* B19 MoIr (001) surface, 9.6 Å film: vdW-DF-cx calculated band-gap energy 0.0 eV [experiment: bulk MoIr (Pmma): band gap 0 eV (a metal, no gap)]
* LaLuO3 (space group P3m1): HSE06@PBE calculated band-gap energy 6.0 eV [experiment: LaLuO3 (Pnma): optical gap 5.6 eV (at an unstated temperature, on a single crystal)]